NdZn5 (P6/mmm): theory against experiment

### Volume
| source | value | notes |
|---|---|---|
| r2SCAN meta-GGA | 17.23 Å³/atom | calculated |
| expt. | 17.88 Å³/atom | diffraction |